Calculated properties

## Fe2MoAl (space group Fm-3m, No. 225)
r2SCAN results
magnetization M: 0.0 Bohr magnetons per atom

## Tm5Sb2 (space group Cmcm, No. 63)
r2SCAN+rVV10 results
remark: 4f moments left out; the magnetic order is undecided
magnetization M: 0.0 Bohr magnetons per atom

## RaVS3 (space group Cmc21, No. 36)
r2SCAN results
remark: the magnetic order is undecided
magnetization M: 0.2 Bohr magnetons per atom

## Fe3Si (space group P4/mmm)
r2SCAN results
magnetization M: 1.8 Bohr magnetons per atom
measured: Fe3Si (Fm-3m): saturation moment per atom 1.2 μB (saturation magnetization)

## C4N6 (space group Cmce, No. 64)
r2SCAN+rVV10 results
magnetization M: 0.0 Bohr magnetons per atom

## Ag2MgGeS4 (space group I-4, No. 82)
r2SCAN results
magnetization M: 0.0 Bohr magnetons per atom

## LaMoO4 (space group P21/c, No. 14)
r2SCANh results
magnetization M: 0.0 Bohr magnetons per atom

## AgZn2InS4 (space group I-4, No. 82)
r2SCAN results
magnetization M: 0.0 Bohr magnetons per atom

## TlLuO3 (space group P63cm, No. 185)
HSE06 results
magnetization M: 0.0 Bohr magnetons per atom

## YThAs2 (space group R-3m, No. 166)
r2SCAN+rVV10 results
magnetization M: 0.0 Bohr magnetons per atom

## CuBe2GaSe4 (space group I-4, No. 82)
r2SCAN+rVV10 results
magnetization M: 0.0 Bohr magnetons per atom

## RaSr3Zr4O12 (space group I4mm, No. 107)
r2SCANh results
magnetization M: 0.0 Bohr magnetons per atom